DFT results

TiTaO₄ [I4̄m2] (-1% uniaxial deformation along [100]) was studied in MACE-MPA-0 (machine-learned potential), where its V/N equals 12.5 Å³ per atom.
ScNaF₄ [R3̄m] (+2.4% strain along [0001], no Poisson relaxation) was studied in WC, where its calculated lowest direct band-gap energy E_dir equals 6.104 eV.
LiAgCl₂ [P4/mmm] was studied in PET-OMat-S (machine-learned potential), where its Voigt–Reuss–Hill shear modulus equals 11.29 GPa, its aggregate Young's modulus Y (VRH) equals 30.59 GPa, its C11 equals 51.10 GPa, its C12 equals 25.43 GPa, its C13 equals 28.23 GPa and its C33 equals 50.14 GPa.
Within HSE03, ordered Ba₀.₅Ca₀.₅HfO₃ [Amm2] is found to have a calculated energy band gap of 4.98 eV.
Within LDA, ZnSnO₂ [P4mm] (remark: doubtful) is found to have an effective mass of electrons of 0.34 mₑ.
Within PET-MAD-S 1.6 (machine-learned potential), CdIn₂Te₄ [Fmm2] is found to have a V/N of 36.0 Å³ per atom. In experiments on CdIn2Te4 (I-4), the volume is 34.10 Å³/atom (diffraction).
Within SevenNet-0+D3(BJ) (machine-learned potential), ordered Mg₂HfSn₀.₅Si₀.₅N₄ [P1] is found to have a compression modulus of 143 GPa.
Within GGA-PBE, GeSiN₂O [Cm] is found to have a V/N of 13.1 Å³ per atom.